Computed values

crystal & space group & case & functional & remark & highest zone-center phonon [cm⁻¹] & experiment \\
\hline
3C-SiC & F-43m & - & DFT-PBE & without LO-TO splitting & 775 & highest zone-centre phonon 797.5 cm⁻¹ (3C (zinc blende), 292 K, FTIR reflectance) \\
SnO$_2$ (tin(IV) oxide) & Cc, monoclinic & - & DFT-PBEsol & without LO-TO splitting & 837 & SnO2 (rutile (cassiterite), P42/mnm): highest zone-centre phonon 773 cm⁻¹ (Raman) \\
GaBP$_2$ & R3m, rhombohedral & - & PET-MAD-S 1.6 (machine-learned potential) & without LO-TO splitting & 716 & - \\
Nb$_2$W$_2$C$_3$ & I4/mmm, tetragonal & - & SevenNet-0 (machine-learned potential) & without LO-TO splitting & 585 & - \\
Ca2ZnN2 & I4/mmm & at 8 GPa & DFT-PBE & without LO-TO splitting & 697 & - \\
alpha-titanium & P6$_3$/mmc, hexagonal & biaxially strained by -0.8% in the (0001) plane & SevenNet-l3i5 (machine-learned potential) & without LO-TO splitting & 107 & - \\
hexagonal close-packed rhenium & - & - & PET-OMAD-S (machine-learned potential) & without LO-TO splitting & 147 & - \\
rock-salt baria & - & - & PET-OMAD-S (machine-learned potential) & without LO-TO splitting & 85 & highest zone-centre phonon 146 cm⁻¹ (infrared TO mode) \\
hcp yttrium & - & biaxially strained by +1% in the (0001) plane & PET-OMat-S (machine-learned potential) & without LO-TO splitting & 147 & - \\
L12 YPt$_3$ & Pm$\bar{3}$m, cubic & biaxially strained by -1% in the (001) plane & DFT-PBEsol & without LO-TO splitting & 209 & - \\
Li$_2$CN$_2$ (dilithium cyanamide) & I4/mmm, tetragonal & - & WC & without LO-TO splitting & 2040 & highest zone-centre phonon 2035 cm⁻¹ (powder, diffuse-reflectance FTIR) \\
B2 YMg & - & - & MACE-MPA-0 (machine-learned potential) & without LO-TO splitting & 209 & - \\